First-principles data

optB88-vdW gives Ag2O (space group Fm-3m) (remark: without LO-TO splitting) a top zone-centre optical mode of 107 cm-1. When Ag2O (Pn-3m) is measured, the highest zone-centre phonon is 540 cm⁻¹ (powder, 300 K, far-infrared absorption).